First-principles data

crystal	space group	case	theory	remark	result	experiment
ordered GaP₀.₄As₀.₆	Imm2	-2% uniaxial strain along [010]	GFN1-xTB (tight binding)	-	volume per atom 23.1 Å3/atom	-
AlGaZn₃O₆	R3m	-1.5% uniaxial strain along [0001]	GGA-PBEsol	-	mean transverse strain ε_trans 0.429 %	-
kochkarite (Bi₄PbTe₇)	-	+0.75% biaxial strain in the (0001) plane	PBE+D3(BJ)	-	volume per atom 33.6 Å3/atom	-
MnCrTl₂Cl₆	P4/mmm	-	RPBE	doubtful: it includes the strain energy of another functional's geometry	formation energy per atom -1.02 eV/atom	-
Ga₂CuGeN₄	P-6m2	-	PET-MAD-S 1.6 (machine-learned potential)	-	G_VRH 77.53 GPa; Young's modulus E in the Hill approximation 205.2 GPa; second-order elastic constant C11 359.9 GPa; second-order elastic constant C12 223.4 GPa; second-order elastic constant C13 94.57 GPa; second-order elastic constant C33 265.7 GPa	-
Mo₃NbSe₈	Pmm2	-	PW91	-	near-Fermi-level density of states (DOS, window half-width ≈ 0.4 eV) 0.273 states/eV per atom	-
Sn₄VS₉Se	P3m1	+2.4% biaxial strain in the (0001) plane	r²SCAN	-	magnetization M 0.07 μ_B/atom	-
Mn₂Y₂S₇	Fd-3m	no spin	r²SCAN	doubtful: it includes the strain energy of another functional's geometry	total energy relative to the ferromagnetically initialized calculation 2049 meV per Mn atom	-
ordered Mg₀.₆Zn₀.₄O	R-3m	-4.5% biaxial strain in the (0001) plane, other dimensions held	GGA-PBE	-	electron effective mass m* 0.35 m_0	-
Ni3Ga2Sb2	C2/m	+3% uniaxial strain along [100]	PET-OMat-S (machine-learned potential)	-	strain energy per atom 5.883 meV atom⁻¹; axial stress under uniaxial loading (tensile positive) 3.672 GPa	-
WSeTe	-	two-dimensional structure	DFT-LDA	-	computed band gap 1.50 eV	-
Fe₂P	Pnma	-	PET-OMat-S (machine-learned potential)	-	volume per atom 11.0 Å3/atom	Fe2P (P-62m): volume 11.46 Å³/atom (295 K, diffraction)
ZrTe₂	P-3m1	on the lattice of IrTe2	r2SCAN+rVV10	-	near-Fermi-level density of states (DOS, window half-width ≈ 0.2 eV) 0.290 states/eV per atom; mean Fermi velocity ⟨vF⟩ 4.274 10⁵ m/s	-
SnGeSeTe	-	sheet	PBE+D3(BJ)	-	computed lowest direct bandgap 0.860 eV	-
Y6ScGaN8	C2/m	+3% uniaxial strain along [010]	GGA-PBEsol	-	first-shell N bond distance (max.) 2.432 Å; mean transverse strain ε_trans -0.794 %	-
β-Zn₂P₂O₇	C2/m	at 3 GPa	HSE06@PBE	-	computed lowest direct bandgap 6.727 eV	-